Simulation summary

When Ir₃LaB₂ (P6/mmm) is calculated with AM05+U, the average volume per atom is 14 Å³ per atom. As measured, it has a volume of 13.82 Å³/atom (diffraction).
We ran GAM on Ru₂SrGeP (I4mm) and found that its average volume per atom is 19 Å³ per atom.
We ran AM05 on ordered Ta₀.₅Nb₀.₅Ga (Pm) and found that its average volume per atom is 16 Å³ per atom.
When ScZn₂LiO₄ (I-42m) is calculated with HSE06, the elastic constant C13 is 95.36 GPa, the elastic constant C33 is 146.0 GPa, the elastic constant C44 is 57.47 GPa and the Hill-averaged Poisson ratio is 0.346.
We ran LAK on BiCrO₃ (bismuth chromite) (R3c) and found that its theoretical Eg^dir is 2.781 eV.
When LaYAuZn (P4mm) is calculated with N12, the enthalpy of formation is -0.5 eV per atom.
When TeS2 (P-3m1) is calculated with GLLB-SC, the theoretical bandgap energy is 0.8 eV.
When MnFe₇ (Im-3m) is calculated with HSE06, the elastic constant C44 is 88.84 GPa, the maximum atom-resolved spin moment is 3.930 μ_B, the Hill-averaged Poisson ratio is 0.320, the vL (polycrystal) is 5.610 km s⁻¹, the polycrystalline transverse sound velocity is 2.886 km s⁻¹ and the θD from elastic constants is 410.6 K.
We ran PBEsol on Ni₃Co (C2/m) and found that its total magnetic moment per atom is 0.9 Bohr magnetons per atom. In the lab, Ni3Co (Fm-3m) shows a saturation moment per atom of 0.9 μB (extrapolated to 0 K and infinite field, magnetic induction).
When TiAlMoNi (Cmm2) is calculated with r2SCAN (remark: doubtful: the cell and its end members may not have kept one structure), the Ti₂MoNi–Al₂MoNi mixing energy (P4/mmm endmembers as reference) is -2.515 meV per atom.
When Ru₇Ir (Fm-3m) (on the lattice of IrPt7) is calculated with LDA, the N(E) within ~0.2 eV of EF is 1.175 states/eV per atom.
We ran PBEsol on CdSrBaTeO₆ (Cm) (on the lattice of BaSrZnTeO6) (remark: without LO-TO splitting) and found that its top zone-centre optical mode is 773 cm^-1.
We ran HSE06 on BiInSe2 (R3m) and found that its mass density is 6.621 g cm⁻³, its avg. NN distance rNN is 2.963 Å, its a-axis length is 4.186 Å, its lattice constant c is 23.89 Å and its mean Bi-site bond distance (CN = 6) is 2.961 Å.
When AlPO₂S₂ (P1) is calculated with WC, the directional harmonic mean hole mass ⟨1/mh*⟩⁻¹ is 1.155 m₀.
We ran DD-PBE0 on GaPtZrLi (F-43m) and found that its theoretical Eg^dir is 2.002 eV.
We ran r2SCAN+D3(BJ)-ATM+SOC on TiHf₃CN₃ (P4/mmm) (on the lattice of Hf3ZrCN3) and found that its N(E) within ~0.2 eV of EF is 0.323 states/eV per atom.
When Ba₂SCl₂ (P-3m1) is calculated with optB88-vdW, the lowest q = 0 optical phonon frequency ν_opt (minus sign if imaginary) is 64.48 cm^-1.
When CuCs₂Cl (Cmcm) is calculated with PET-MAD-S 1.6 (machine-learned potential), the average volume per atom is 42 Å³ per atom.
We ran PBEsol on SnSr₂O₂SeS (Cm) (+0.5% biaxial strain in the (100) plane) and found that its strain energy Es is 0.354 meV per atom and its avg. in-plane stress (+ = tension) is 0.557 GPa.
We ran GFN1-xTB (tight binding) on ordered Sn₀.₂₅Si₀.₇₅ (P-6m2) (+0.5% uniaxial strain along [0001]) and found that its average volume per atom is 24 Å³ per atom.
We ran LDA on orthorhombic tridymite (SiO2) (C2221) (-0.5% biaxial strain in the (001) plane) and found that its theoretical Eg^dir is 5.833 eV. Measurements on unstrained SiO2 (P42/mnm) find an optical gap of 8.75 eV (single crystal, 290 K, optical absorption threshold).
When AlGa₃NAs₃ (Pm) (+1% biaxial strain in the (001) plane) is calculated with optB86b-vdW, the average volume per atom is 20 Å³ per atom.
When NiScLiSi (F-43m) is calculated with WC, the directional harmonic mean hole mass ⟨1/mh*⟩⁻¹ is 0.427 m₀.
When Ag₅Sr (F-43m) is calculated with mBEEF, the N(E) within ~0.2 eV of EF is 0.426 states/eV per atom.